We ran ωB97M-V//ωB97X-D3(BJ) on the gas-phase protolysis NiCp2 + CH3CH2OH → Ni(CH3CH2O)Cp + CpH (remark: this method missed its lab check on activation energies; the saddle lies below the separated products) and found that its enthalpy of activation at 298 K (triplet pathway, from separated reactants) is 92.1 kJ mol⁻¹.
We ran PBEsol on perovskite-structured GdScO₃ ((110) film at -2% biaxial strain, space group Pnma, pseudocubic axes a ≤ b, single domain at 0 K and fixed strain) (remark: not checked against measurements) and found that its mean static dielectric constant ε0 is 26.0, its static k value in the film thickness direction is 23.0, its static relative permittivity along the a axis is 25.3, its static εr along b is 25.3 and its static k value in the c direction is 27.4.
When Y substituting for Ge in α-quartz germania in P3₁21, #152 (charge +2, spin 3/2, about C1 symmetry, nucleus: O with 2 Ge at 1.75 to 1.76 Å, 5.41 Å from the atom with the most spin) is calculated with HSE06 (remark: a lower, rearranged state exists; a state with opposed spins is lower; the ground state is unsure), the atomic p spin population ρp (PAW sphere) is 0.020 electrons.
When zinc-blende-type Al₀.₆₇Sc₀.₃₃N alloyed with Zn and Si at cation fractions of 2.08% and 2.08%, respectively (stress-free, one quasi-random Al30Sc16SiZnN48 cell) is calculated with r2SCAN+rVV10 (remark: not checked against measurements), the relative energy (wurtzite phase = 0) is 100.2 meV per formula unit.
We ran r2SCAN with a full core hole on an O atom (neighbours Ga at 1.84 Å (which has 4 O), Zn at 1.90 Å (4 O), Zn at 1.96 Å (4 O)) in amorphous GaZnO_x (Ga/Zn = 1/1) (defect-free, quenched sample 5, 1 eV broadening, energy scale calibrated to ZnO's measured peak) (remark: not checked against measurements; a learned potential made the glass) and found that its maximum cross-section σ_max of the 1st of 3 O K-edge absorption peaks is 1.07 Mb, its O K-edge absorption cross section at the 2nd of 3 peaks is 0.90 Mb and its O K-edge absorption cross section at the 3rd of 3 peaks is 0.46 Mb.
When the reaction Ru(hfac)2(CO)2* → Ru(hfac)(CO)2* + hfac* on Ru(0001) precovered with 0.6 hfac per nm² (1.59 nm² cell, hfac: hexafluoroacetylacetonate) is calculated with rev-vdW-DF2 (remark: this method missed its lab check on clean surfaces' barriers; any barrier to entering the layer is left out; DFT didn't follow the whole path), the ETS relative to the gas-phase reactant is -2.28 eV.
We ran r2SCAN ΔSCF on an O atom (of a hydroxyl; neighbours Ga at 2.03 Å (which has 6 O), Zn at 2.12 Å (5 O), In at 2.20 Å (6 O); H at 1.008 Å; 1.01 Å from the defect) at interstitial H (charge -1; as a hydroxyl; nearest metals Zn at 2.3 Å, Zn at 2.4 Å, In at 2.6 Å, Ga at 2.6 Å and Ga at 2.7 Å) in amorphous multicomponent oxide with In, Ga and Zn cations in a mole ratio of 2:3:1 (remark: a learned potential made the glass; metals trap two of the electrons, and in HSE06 such forms are almost never as stable as charge +1; includes a lasting rearrangement of the glass; without the cell's charged background, about 0.2 eV higher per unit of positive charge) and found that its ΔBE(O 1s) relative to the O mean in the defect-free film is 0.67 eV.
When tungsten in Im3̄m, #229 is calculated with PBEsol, the volume is 15.7 Å3/atom. Experimentally, it has a volume of 15.85 Å³/atom (298 K, diffraction).
When cleavage fracture on a (100) plane decorated with Ru_Ti substitutional defects in titanium nitride in Fm3̄m, #225 (2.79 Ru per nm² or 1 per 4 primitive cells of the plane, neutral cell, cut between atomic planes 2.12 Å apart, with Ti and N outermost on both sides) is calculated with RPBE on rescaled r2SCAN geometries (remark: not checked against measurements; may depend on the slab's thickness), the segregation energy per Ru atom from the bulk to the relaxed fracture surface (negative for an embrittler) is -0.46 eV, the relative shift of the relaxed separation work from the pure-crystal value is -9.9 % and the ideal work of separation to form two relaxed surfaces is 1.842 J m-2.
When an O atom (bonded to 1 Ga and 3 Zn; 3.15 Å from the defect) at an O vacancy (charge +2; the missing O was bonded to 2 Ga and 1 Zn; nearest metals Ga at 1.9 Å, Zn at 2.3 Å, Ga at 2.6 Å, Zn at 3.2 Å and Zn at 3.2 Å) in amorphous multicomponent oxide with In, Ga and Zn cations in a mole ratio of 1:2:1 is calculated with r2SCAN (remark: such values missed their lab check; a learned potential made the glass; the sign means little, as η is near 1), the oxygen-17 quadrupolar coupling C_Q is -2.69 MHz and the electric field gradient asymmetry parameter is 0.91.
When an O atom (bonded to 1 In and 2 Ga at 1.88 to 2.16 Å) in amorphous multicomponent oxide with In, Ga and Zn cations in a mole ratio of 1:1:2 (defect-free, quenched sample 8) is calculated with HSE06 on r2SCAN geometries (remark: such values missed their lab check; a learned potential made the glass), the oxygen-17 quadrupolar coupling C_Q is 6.77 MHz.
When a struck Al lattice atom in aluminum oxide (corundum structure, bonded to 6 O, 190-atom cell at 0 K, kicked along [1 -0.1 -0.9 0.02], 42° from pointing at a bonded neighbour, on a line that passes 0.5 Å from the Al atom 2.8 Å ahead, one trajectory after a recoil of 88.7 eV) is calculated with r2SCAN molecular dynamics (remark: there may be one vacancy fewer), the number of surviving Al vacancies is 2 and the number of surviving O vacancies is 0.00.
We ran RPBE at r2SCAN's lattice on a vacancy of O next to interstitial H in cubic Sc2O3 in Ia-3 (charge 0, C1 symmetry, local vibrational mode: the 2nd highest of 2) (remark: the H fills the vacancy) and found that its harmonic wavenumber ν̃ is 986 cm⁻¹.
We ran BEEF-vdW on rev-vdW-DF2 geometries on an ordered monolayer of the thiol C11H24OS (R-SH → RS* + ½ H2, R = 11-hydroxyundecyl) on bare Ir(111) (remark: this kind of calculation missed its lab check) and found that its molecular areal density of lowest energy per molecule (candidates 3.93, 4.49 and 5.24) is 3.93 molecules/nm².
We ran r2SCAN on an O atom (bonded to 3 In and 1 Zn at 2.05 to 2.34 Å) in amorphous InZnO_x (In/Zn = 2/1) (defect-free, quenched sample 8) (remark: such values missed their lab check; a learned potential made the glass) and found that its oxygen-17 quadrupolar coupling C_Q is -3.52 MHz and its electric field gradient asymmetry parameter is 0.30.
We ran r2SCAN molecular dynamics on a struck Ga lattice atom in gallium phosphide in F4̄3m, #216 (bonded to 4 P, 144-atom cell at 0 K, kicked along [-1 0.15 0.55], 46° from pointing at a bonded neighbour, on a line that passes 1.1 Å from the P atom 4.4 Å ahead, one trajectory after a recoil of 27.1 eV) and found that its excess potential energy over the defect-free crystal at t = 5.22 fs is 0.98 eV, its excess potential energy over the defect-free crystal at t = 7.88 fs is 2.05 eV, its excess potential energy over the defect-free crystal at t = 11.99 fs is 3.67 eV, its excess potential energy over the defect-free crystal at t = 17.75 fs is 4.60 eV, its excess potential energy over the defect-free crystal at t = 26.87 fs is 6.83 eV and its excess potential energy over the defect-free crystal at t = 39.2 fs is 13.31 eV.
We ran ωB97M-V//ωB97X-D3(BJ) on the exchange reaction Ga(CH₃)₃(g) + GeH₄(g) → GaH(CH₃)₂(g) + GeH₃CH₃(g) and found that its Eckart κ(T) for the highest transition state at T = 100 °C is 1.1, its Eckart κ(T) for the highest transition state at T = 200 °C is 1.1, its Eckart κ(T) for the highest transition state at T = 300 °C is 1 and its Eckart κ(T) for the highest transition state at T = 400 °C is 1.
When the reaction Sc(N(CH3)2)* + H* → Sc* + HN(CH3)2* on Sc/Si-terminated ScSi(010) (axes c < a < b) is calculated with r2SCAN+rVV10//rev-vdW-DF2 (remark: the same calculation in rev-vdW-DF2 missed its lab check; the saddle is only one stage's, and another may be higher; DFT didn't follow the whole path), the activation energy Ea (reference: reactants adsorbed separately) is 2.00 eV.
We ran transition-state theory on HSE06-D3(BJ)//r2SCAN+rVV10 on the reaction O-H* + Al(iBu)3 → O-Al(iBu)2* + isobutane (first ligand exchange) on low-cristobalite SiO₂(101) carrying 4.9 single (Q³) SiOH groups per 100 Å² (1.63 nm² cell) (remark: r2SCAN+rVV10 missed its lab check on barriers) and found that its log10 k for the surface reaction of the adsorbed reactant (k in s⁻¹, 100 °C) is 7.0, its log10 k for the surface reaction of the adsorbed reactant (k in s⁻¹, 200 °C) is 8.2, its log10 k for the surface reaction of the adsorbed reactant (k in s⁻¹, 300 °C) is 9.1 and its log10 k for the surface reaction of the adsorbed reactant (k in s⁻¹, 400 °C) is 9.6.
We ran RPBE//r2SCAN+rVV10 on the reaction O-H* + ZrI4 → O-ZrI3* + HI (first ligand exchange) on hydroxylated monoclinic HfO₂(1̄11), with 2.3 terminal OH and 2.3 bridging OH per nm² (1.31 nm² cell) (remark: not checked against measurements; includes a rearrangement of the surface; other bonds change too; that state lies past the path's highest saddle) and found that its E(pre-reaction complex) − E(surface) − E(gas-phase reactant) is -0.18 eV.
When an O atom (bonded to 2 In and 2 Zn; 2.61 Å from the defect) at an O vacancy holding two H (charge 0; as two H on metals; the missing O was bonded to 3 In and 1 Zn; nearest metals Zn at 1.9 Å, In at 2.1 Å, In at 2.2 Å, In at 2.8 Å and In at 3.0 Å) in amorphous InZnO_x (In/Zn = 1/1) is calculated with HSE06 on r2SCAN geometries (remark: such values missed their lab check; a learned potential made the glass), the oxygen-17 quadrupolar coupling C_Q is 2.44 MHz.
We ran transition-state theory on rev-vdW-DF2//r2SCAN+rVV10 on the reaction AsH2* → AsH* + H* (decomposition of an adsorbed fragment; the group's H moves to a surface Ge atom that is bonded to its site, and its As atom bonds to a surface Ge atom that is bonded to its site) at neighbouring atoms of two dimers in one row (Ge-AsH2 and Ge-H) on otherwise clean Ge(001)-2×1 (2.56 nm² cell) (remark: r2SCAN+rVV10 missed its lab check on barriers) and found that its log10[k(300 °C)/s⁻¹] is 8.4, its log10[k(400 °C)/s⁻¹] is 9.0 and its log10[k(500 °C)/s⁻¹] is 9.4.
We ran TASK on r2SCAN geometries on wurtzite-phase CdSe (P6_3mc) with an Al concentration of 4.9×10²⁰ cm⁻³ (2.78% of the Cd sites) (periodic array of neutral dopants, at the undoped r2SCAN+rVV10 lattice, no spin-orbit coupling) (remark: not checked against measurements) and found that its theoretical host Eg without dopants is 2.083 eV.
When Ba substituting for B in Al₇BN₈ in Cm, #8 (an ordered alloy) is calculated with HSE06 (remark: the host's gap may be too narrow; not converged with the cell's size; not checked against measurements), the (-/0) thermodynamic transition level above the valence band edge is 0.81 eV and the (-/0) thermodynamic transition level below the conduction band edge is 4.23 eV.
When a C atom (in C5H7O2; bonded to O and 2 C; one of 2 alike) of reacted acetylacetone (enol) (split into C5H7O2 (on Mo) and H (on Mo)) on Mo(110), with half a layer of O in threefold hollows (2×1) (coverage 0.89 per nm²) is calculated with PBEsol ΔSCF on r2SCAN+rVV10 geometries (remark: not checked against measurements; other products may be lower), the core-level C 1s binding-energy shift (relative to C bonded to O and 2 C in gaseous Hacac, C-O 1.25 Å, C-C 1.43 to 1.50 Å, after adding the adsorbate-free surface's work function) is -2.23 eV.
We ran LAK ΔSCF on r2SCAN geometries on an In atom (with a share of the trapped electrons; neighbours O at 2.00, 2.17, 2.30 and 2.65 Å; nearest metal In at 2.88 Å; 4.3 Å from the defect) at interstitial H (charge -1; as a hydroxyl; nearest metals In at 2.7 Å, In at 2.8 Å, In at 2.8 Å, In at 3.0 Å and In at 3.0 Å) in amorphous In-Ga-Zn oxide (In:Ga:Zn = 10:1:1) (remark: not checked against measurements; a learned potential made the glass; metals trap two of the electrons, and in HSE06 such forms are almost never as stable as charge +1; includes a lasting rearrangement of the glass; without the cell's charged background, about 0.2 eV higher per unit of positive charge) and found that its ΔBE(In 3d) relative to the In mean in the defect-free film is -0.07 eV.
We ran r2SCAN ΔSCF on HSE06 geometries on an O atom (bonded to 2 Ga at 1.81 to 1.82 Å with an angle of 151°; 1.9 Å from the defect's centre; 3.9 Å into the amorphous InGaZnO4 from the interface) at a Ga vacancy with added 2 H (charge -1; 2.4 Å into the amorphous InGaZnO4 from the interface) in a stack of amorphous SiO₂ film on amorphous InGaZnO₄ (remark: atoms' shifts narrowly missed their lab check; one small model of the interface; includes a wider rearrangement of the stack; atoms move off their sites) and found that its O 1s core-level shift relative to the same atom in the defect-free structure is -1.02 eV.
When a Si atom (bonded to 1 O at 1.82 Å and 3 C at 1.85 to 1.86 Å; 1.9 Å from the defect's centre; 2.3 Å into the 4H-SiC from the interface) at a C vacancy (charge 0; 2.2 Å into the 4H-SiC from the interface) in a stack of SiO₂/4H-SiC(112̄0) is calculated with r2SCAN ΔSCF on HSE06 geometries (remark: atoms' shifts narrowly missed their lab check; one small model of the interface; atoms move off their sites; the frozen core made Si's shifts 12% too large in test molecules), the Si 2p XPS peak shift toward higher binding energy relative to the mean line inside defect-free 4H-SiC is 1.07 eV.
When O on C's site in 3C-SiC in F-43m (net spin 0 μB at charge +2 and 1 μB at charge +1) is calculated with DD-r2SCAN (remark: such values missed their lab check), the relaxation energy in charge state +2, from the equilibrium geometry of charge state +1 is 0.12 eV, the dimensionless Huang–Rhys coupling constant S for the defect relaxing in charge state +2 from its charge +1 geometry is 1.1, the effective phonon energy at charge +2, +2/+1 configuration coordinate is 83 meV, the relaxation energy in charge state +1, from the equilibrium geometry of charge state +2 is 0.12 eV, the dimensionless Huang–Rhys coupling constant S for the defect relaxing in charge state +1 from its charge +2 geometry is 1.1 and the effective phonon energy at charge +1, +2/+1 configuration coordinate is 81 meV.
We ran HISS on H at an interstitial site in amorphous In-Ge oxide (In:Ge = 5:1 at. ratio) (remark: a learned potential made the glass; not checked against measurements; some of its traps are shallow in r2SCAN, and may ionise in a larger cell) and found that its sample-to-sample standard deviation of the ε(+1/-1) charge transition level, each charge state at its most stable site is 0.20 eV.
When Mg/Ag(111) (single adatom, B step, triangular microfacet) is calculated with PBEsol (remark: the same calculation in r2SCAN+rVV10 missed its lab check on barriers), the upper-terrace diffusion barrier (hopping) is 0.039 eV, the Ed for hopping along the lower side of the step edge is 0.212 eV, the Ea for step descent by hopping (initial state at the upper step edge) is 0.345 eV, the ESB for a descending hop (descent transition state relative to terrace transition state) is 0.319 eV, the Ea for step descent by exchange (initial state at the upper step edge) is 0.156 eV and the Ehrlich-Schwoebel (ES) barrier, exchange mechanism, as descent saddle minus terrace saddle is 0.129 eV.
When the aqueous conversion of [ZnI2(H2O)2] (tetrahedral, singlet) to [ZnI2(H2O)3] (trigonal bipyramidal, singlet) (balanced by liquid water) is calculated with LC-ωPBE-D3(BJ)/SMD//B3LYP-D4 with no outer waters (remark: not checked against measurements), the standard-state Gibbs free energy change (25 °C) is 12.5 kJ mol⁻¹.